r2SCAN+D3(BJ) gives 3R-TaS2 (R3m) (-2% uniaxial strain along [0001]) a volume of 19.0 Å³ per atom. When unstrained TaS2 (Fmm2) is measured, the volume is 35.06 Å³/atom (diffraction).
DFT-HSE06 predicts that BaAs3 (C2/m) has a volume of 27.8 Å³ per atom.
MACE-MPA-0 (machine-learned potential) predicts that NaAlSnO4 (I-4) has a volume of 16.3 Å³ per atom.
DFT (LDA) gives magnesium telluride (MgTe) (C2/m) a volume of 30.7 Å³ per atom. Experiment gives MgTe (P63mc) a volume of 32.42 Å³/atom (diffraction).
DFT-HSE06 gives orthorhombic ruthenium diboride a volume of 8.8 Å³ per atom. When it is measured, the volume is 8.97 Å³/atom (diffraction).
MACE-MPA-0 (machine-learned potential) gives RhScSe (F-43m) a volume of 19.0 Å³ per atom.
DFT-r2SCAN predicts that CuPt2Hf (P4/mmm) has a volume of 15.5 Å³ per atom.
DFT-HSE06 gives CdZnSr2Ba2 (Amm2) a volume of 43.3 Å³ per atom.
DFT-r2SCAN gives HfAgZn2 (Fm-3m) a volume of 16.3 Å³ per atom.
Stillinger-Weber (force field) gives wurtzite cadmium(II) selenide (P63mc) ((11-20) in-plane biaxial strain of +0.8%) a volume of 28.0 Å³ per atom. As measured, unstrained CdSe (P63mc) has a volume of 28.05 Å³/atom (diffraction).
GFN1-xTB (tight binding) predicts that Cu8Ru (I4/mmm) (at 12 GPa) has a volume of 12.5 Å³ per atom.
DFT-r2SCAN gives Sr2AsBr (R-3m) (+2.4% biaxial strain in the (0001) plane) a volume of 34.1 Å³ per atom.